Calculated properties

crystal	space group	method	mean atomic volume [A^3/atom]	experimental value
ordered Cd₀.₅Hg₀.₅Te	P3m1	r2SCAN meta-GGA	35	-
bcc Ta	-	DFT (PBE)	18	volume 18.01 Å³/atom (diffraction)